Calculated properties

Hf2TiIr3Zn3 in No. 63 by r²SCAN → E_f -0.77 eV atom⁻¹
SmPd5Ag2 in No. 139 by r²SCAN → E_f -0.46 eV atom⁻¹
Sc2B4O9 in No. 5 by r²SCAN → E_f -2.94 eV atom⁻¹
Sm7Mo7O30 in No. 2 by r2SCAN+U → E_f -2.81 eV atom⁻¹
GeF3 in No. 221 by r²SCAN → E_f -2.20 eV atom⁻¹
RuAl3 in No. 221 by r²SCAN → E_f -0.41 eV atom⁻¹
Nd2Ti2O7 in P21 by r²SCAN → E_f -3.60 eV atom⁻¹
SbTe in P-3m1 by optB86b-vdW → E_f -0.10 eV atom⁻¹
BeSbAs in No. 92 by r²SCAN → E_f -0.12 eV atom⁻¹
molybdenum(IV) telluride in No. 194 by HSE06+D3 → E_f -0.31 eV atom⁻¹ [experiment: MoTe2 (P21/m): formation enthalpy = -84 kJ/mol (powder, 298.15 K, quoted from O'Hare and Hope)]
Rb2AlOHF5 in No. 3 by r2SCAN+rVV10 → E_f -2.95 eV atom⁻¹
Fe8Os5Ir3Al31 in No. 25 by r²SCAN → E_f -0.44 eV atom⁻¹
CsLaCd2Te2S2 in R-3m by r2SCAN+rVV10 → E_f -1.33 eV atom⁻¹
BaCd4Se2S3 in No. 115 by r2SCAN+rVV10 → E_f -1.07 eV atom⁻¹
Cu2Be9SnTe12 in No. 111 by r²SCAN → E_f -0.37 eV atom⁻¹
NiTiGe2O7 in No. 1 by r2SCAN+U → E_f -2.15 eV atom⁻¹
CdZr4N6 in C2/m by GGA-PBEsol → E_f -1.36 eV atom⁻¹
Mg4ZrN4 in P-1 by HSE → E_f -0.98 eV atom⁻¹
BaRu2O4 in No. 59 by r²SCAN → E_f -1.52 eV atom⁻¹
Fe5Co6Al in No. 71 by r²SCAN → E_f -0.28 eV atom⁻¹
Cs4RbTl3Ni8Cr12O48 in No. 146 by r2SCAN+U → E_f -1.68 eV atom⁻¹
AuTiS2 in No. 194 by r²SCAN → E_f -1.06 eV atom⁻¹
Zr3Cu5ZnIn in No. 160 by r²SCAN → E_f -0.21 eV atom⁻¹
Rb2LiSb in No. 194 by HSE06+D3 → E_f -0.52 eV atom⁻¹